DFT results

tantalum niobium carbide (TaNb3C3) (R3m)
functional: PBE
lowest optical phonon frequency at Γ (imaginary shown as negative): 72.24 cm⁻¹

B1 SrS, (110) biaxial strain, ε = +3.6%
functional: PET-MAD-S 1.6 (machine-learned potential)
V/N: 29.0 Å3/atom
experiment: unstrained SrS (Fm-3m): volume 27.14 Å³/atom (diffraction)